Calculated properties

According to r2SCAN+rVV10, 12R-PbI2 (R-3m) has a binding energy of the lowest exciton with the ions' screening of 0.0586 eV, a radius of the lowest exciton with the ions' screening of 12.1 Å, a phonon energy under which nine tenths of the ions' screening lies of 15 meV, a share by which the ions weaken the lowest exciton's binding of 49 % and a ratio of the direct exciton's binding energy to the energy of the highest polar phonons of 3.85. According to r2SCAN+rVV10, CsMg₂BiTe (I4mm) has a density of 4.87 g/cm³, an energy above competing phases of -21 meV/atom and a cohesive energy of 2.76 eV/atom. At the DFT-r2SCAN level, Mg6AuGa2 (P-62c) shows a density of 4.55 g/cm³, an energy above competing phases of 0 meV/atom, a cohesive energy of 2.43 eV/atom and a states at Fermi level of 0.33 per eV per atom. According to PET-MAD, harmonic (on a structure that the potential relaxed and DFT didn't), Ba₂SeCl₂ (P3̄m1) has a lowest optical phonon at Γ (negative if imaginary) by a learned potential of 61 cm⁻¹, a highest phonon at Γ without the LO shift by a learned potential of 172 cm⁻¹, a lowest phonon among the waves that double the cell (negative if imaginary) by a learned potential of 37 cm⁻¹, a most imaginary phonon (negative, or 0 if there is none) by a learned potential of 0 cm⁻¹, a top of the phonon spectrum by a learned potential of 198 cm⁻¹ and a mean phonon frequency by a learned potential of 111 cm⁻¹. According to DFT-HSE06, ordered In₀.₅Ga₀.₅F₂ (Cmcm) has a calculated band gap of 3.66 eV. At the DFT-r2SCAN level, Li₂MgGe (Fm3̄m) shows a volume of 15.6 Å³ per atom. According to GW (G0W0@r2SCAN), Ra₂LaNbO₆ (C2/m) has a calculated band gap of 4.75 eV. According to r2SCAN+rVV10, Ca₂AgCl₅ (Cm) has a net magnetic moment of 0.00 μB per atom. At the r2SCAN+rVV10, for the best-conducting or the mean polarisation level, BaCd2Ge2 (I4/mmm) shows an energy of the lowest plasmon for the best-conducting or the mean polarisation of 11.27 eV. At the DFT-PBEsol level, BaCaAs (I4/mmm) shows a volume of 31.1 Å³ per atom. According to DFT-r2SCAN, La₃Ti₂N₆ (I4/mmm) has a net magnetic moment of 0.00 μB per atom. At the r2SCAN+rVV10 level, HgKr₃ (P6₃/mmc) shows a density of 4.44 g/cm³, an energy above competing phases of 117 meV/atom and a cohesive energy of 0.17 eV/atom. According to r2SCAN+rVV10, LuScW₂N₆ (Cm) has a static dielectric constant of 59.6. At the DFT-r2SCAN level, Bi₂SiO₅ (bismuth metasilicate) (Aem2) shows a density of 7.88 g/cm³ and a cohesive energy of 4.90 eV/atom. According to DFT-r2SCAN, chalcopyrite copper indium disulfide has a calculated band gap of 0.36 eV. When CuInS2 (I-42d) is measured, the band gap is 1.53 eV (chalcopyrite, single crystal, 300 K, spectroscopic ellipsometry). At the G0W0 with spin-orbit coupling level, Tl₃(BH₄)Br₂ (Imm2) shows a calculated band gap of 3.98 eV. According to DFT-r2SCAN, GaGeP (P3m1) has a density of 4.54 g/cm³, an energy above competing phases of 26 meV/atom and a cohesive energy of 3.69 eV/atom. According to DFT-r2SCAN, BaYNi₄P₄ (P4/mmm) has a density of 6.02 g/cm³, an energy above competing phases of 21 meV/atom, a cohesive energy of 4.82 eV/atom and a states at Fermi level of 0.52 per eV per atom. According to an independent-particle absorption spectrum (r2SCAN, shifted to HSE06's gap), HgSnF6 (R-3) has a birefringence at 589 nm of 0.012, a refractive index at 589 nm of 1.55 and a calculated height of the onset of absorption above the band gap of 1.01 eV. At the r2SCAN+rVV10 level, Rb₃AuO (rubidium auride oxide) (P6₃/mmc) shows a volume of 31.5 Å³ per atom. Experiment gives Rb3AuO (Pm-3m) a volume of 33.29 Å³/atom (diffraction). At the r2SCAN+rVV10 level, NaTl₂NbTe₄ (I4̄2m) shows a formation energy of -0.51 eV per atom. According to r2SCAN+rVV10, Cs2Sn2O3 (R-3m) has a formation energy of -1.61 eV per atom. At the DFT-r2SCAN level, Ba₂TaO₄ (I4/mmm) shows a net magnetic moment of 0.00 μB per atom. At the r2SCAN, for the best-conducting or the mean polarisation level, YThSbTe (P4/mmm) shows an energy of the lowest plasmon for the best-conducting or the mean polarisation of 15.52 eV.